{"formula": "Al3P2As", "sg": "Cm", "xc": "PBE", "directional harmonic mean hole mass ⟨1/mh*⟩⁻¹ [m0]": 0.303}
{"formula": "ScCuS2", "sg": "P3m1", "case": "(11-20) surface, 7.4 Å film", "xc": "PBE", "calculated smallest direct gap [eV]": 1.406, "experiment": "bulk ScCuS2 (P3m1): smallest direct gap = 2.3 eV (optical absorption)"}